First-principles data

CuTa2O6 (copper(II) tantalate) (Immm, No. 71) was studied in r²SCAN+U, where its atomic volume equals 12 Å3/atom.

chalcopyrite MgSiP2 (I-42d) was studied in DFT-r2SCAN, where its atomic volume equals 21 Å3/atom. Experimentally, it has a volume of 20.65 Å³/atom (diffraction).

Within DFT-r2SCAN, hafnium iridium indium boride (Hf2Ir5InB2) (P4/mbm, No. 127) is found to have an atomic volume of 14 Å3/atom.

Within DFT-HSE06, titanium tungsten oxide (TiWO5) (P-1, No. 2) is found to have an atomic volume of 11 Å3/atom.

Within DFT-PBEsol, hafnium zirconium technetium oxide (Hf2ZrTcO) (P4/mmm, No. 123) is found to have an atomic volume of 16 Å3/atom.

hafnium aluminum silicide (HfAlSi) (Cmcm, No. 63) was studied in DFT-r2SCAN, where its atomic volume equals 17 Å3/atom.

Within r²SCAN+rVV10, magnesium zinc antimonide (Mg2ZnSb6) (I4122, No. 98) is found to have an atomic volume of 30 Å3/atom.

Ti3TaFe2NiIrAs4 (Pmm2, No. 25) was studied in DFT-r2SCAN, where its atomic volume equals 15 Å3/atom.

mercury tungsten oxide (HgW6O18) (P6, No. 168) was studied in DFT-r2SCAN, where its atomic volume equals 14 Å3/atom.

niobium vanadium oxide (NbVO5) (P21/c, No. 14) was studied in r²SCAN+U+rVV10, where its atomic volume equals 16 Å3/atom.

titanium carbide (Ti8C5) (R-3m, No. 166) was studied in DFT-r2SCAN, where its atomic volume equals 12 Å3/atom.

VO2F (vanadium dioxide fluoride) (C2/m, No. 12) was studied in r²SCAN+U, where its atomic volume equals 14 Å3/atom.

Within DFT-r2SCAN, indium gallium aluminum nitride (InGa12AlN14) (Pmc21, No. 26) is found to have an atomic volume of 12 Å3/atom.

Within r²SCAN+rVV10, InGaAlSb3 (Imm2) is found to have an atomic volume of 31 Å3/atom.

Zn4Ga2Te5 (I41/amd) was studied in r²SCAN+rVV10, where its atomic volume equals 28 Å3/atom.

Within r²SCAN+U, ordered Lu2Hf0.5Ti1.5O7 (Cc, No. 9) is found to have an atomic volume of 12 Å3/atom.

Within r²SCAN+rVV10, BeCl2 (beryllium dichloride) (I-42d, No. 122) is found to have an atomic volume of 20 Å3/atom. Measurements on BeCl2 (Ibam) find a volume of 22.58 Å³/atom (diffraction).

Within DFT-r2SCAN, Pd6PH3 (P4mm, No. 99) is found to have an atomic volume of 11 Å3/atom.

ZnIn3SnP5 (C222) was studied in DFT-r2SCAN, where its atomic volume equals 24 Å3/atom.

NaTa3Ir3CuSn2Sb2 (R3m) was studied in DFT-r2SCAN, where its atomic volume equals 20 Å3/atom.

copper nickel titanium oxide (Cu2NiTiO4) (Pbcm, No. 57) was studied in r²SCAN+U, where its atomic volume equals 11 Å3/atom.

K3CuO (Pm-3m) was studied in DFT-r2SCAN, where its atomic volume equals 29 Å3/atom.

scandium aluminum arsenide (ScAl7As) (P4/nmm, No. 129) was studied in DFT-r2SCAN, where its atomic volume equals 17 Å3/atom.

NaCa3Zr4N8 (R-3m) was studied in DFT-PBEsol, where its atomic volume equals 13 Å3/atom.

Within DFT-r2SCAN, hafnium aluminum silicide (Hf3Al7Si2) (I-4m2, No. 119) is found to have an atomic volume of 16 Å3/atom.

Within r²SCAN+D4, Hf4N3F2 (P-3m1, No. 164) is found to have an atomic volume of 12 Å3/atom.

silver mercury gallium sulfide (AgHg2GaS4) (I-42m, No. 121) was studied in r²SCAN+rVV10, where its atomic volume equals 23 Å3/atom.

Within DFT-r2SCAN, SrPt2Ge2 (P21/c) is found to have an atomic volume of 20 Å3/atom.

Within DFT-HSE06, NaGa3N3H (P3m1, No. 156) is found to have an atomic volume of 12 Å3/atom.

Within r²SCAN+rVV10, Cs2AlOHF5 (C2/m) is found to have an atomic volume of 17 Å3/atom.

LiNiCrF6 (P42nm) was studied in r²SCAN+U, where its atomic volume equals 11 Å3/atom.

Within DFT-r2SCAN, Ti4CO3 (Pm-3m, No. 221) is found to have an atomic volume of 10 Å3/atom.